Computed values

* chalcopyrite CdGeAs2 (I-42d): HSE06 calculated widest band gap in the vicinity of the Fermi level 0.550 eV, calculated electronic gap between occupied and empty levels 0.550 eV; vs experiment: band gap 0.53 eV
* Sn2Cu9Mg (R-3m): vdW-DF-cx (remark: doubtful: it includes the strain energy of another functional's geometry) heat of formation -0.01 eV atom⁻¹
* Ga3FeSr2 (P6_3/mmc), Al_{Fe}, 1-in-6 replacement: r²SCAN (remark: not the ground state) average DOS within approximately ±0.4 eV of the Fermi level 0.470 states/eV per atom, spin polarization P close to the Fermi level -18.72 %, net spin magnetization integrated over the cell 13.12 μ_B, highest spin moment of any atom 3.050 μ_B
* PdBa2Se (R-3m), (11-20) face, 4.6-Å-thick slab: PBEsol specific surface energy 0.50 J/m2
* V2MnPd8 (C2/m), (100) surface, 13.2 Å film: r2SCAN+rVV10 calculated energy band gap 0.00 eV
* NaO (Immm), (010) surface, 4.8 Å film: HSE06 average distance from each atom to its closest neighbor 1.868 angstrom, z_max − z_min of the slab's atomic positions 3.425 angstrom, minimum atomic pair distance r_min 1.502 angstrom
* AgCo2Ru (P3m1), (11-20) face, 6.6-Å-thick slab: r2SCAN+rVV10 total magnetic moment per atom 1.23 μB per atom
* SrAg6As2 (P4/mmm), neutral As vacancy, 36-atom cell: PBEsol average DOS within approximately ±0.4 eV of the Fermi level 0.302 states/eV per atom